Calculated properties

## β-Si3N4 (space group P63/m)
revTPSS results
calculated band gap: 4.41 eV
expt.: Si3N4 (cubic spinel, Fd-3m): band gap = 4.8 eV (powder, soft X-ray absorption and emission spectroscopy)

## HfZrO4 (space group Pc), -2.4% biaxial strain in the (001) plane, other dimensions held
HSE06@PBE results
calculated band gap: 6.16 eV

## trigonal WTi3SSe7 (space group P3m1)
GFN1-xTB (tight binding) results
remark: doubtful: it relaxed to a cell whose proportions differ from the given one's by over 8%
calculated band gap: 0.00 eV

## cubic Mg4HfN4 (space group P-43m)
GW (G₀W₀@PBE) results
calculated band gap: 3.39 eV

## orthorhombic ordered SnW0.5Mo0.5S4 (space group Pmm2), uniaxial strain ε = -1.5% along [100]
DFT-LDA results
calculated band gap: 0.00 eV

## MgZn3Se2Te2 (space group P3m1)
DFT (PBEsol) results
calculated band gap: 0.71 eV

## ZrSnS2Se2, sheet, +1% biaxial strain in its plane
RPBE results
remark: doubtful: so small a gap may close between the k-points
calculated band gap: 0.06 eV

## orthorhombic Ni5AuSn2 (space group Amm2), uniaxial strain ∥ [010]: -4.5%, transverse dimensions constant
DFT (PBE) results
calculated band gap: 0.00 eV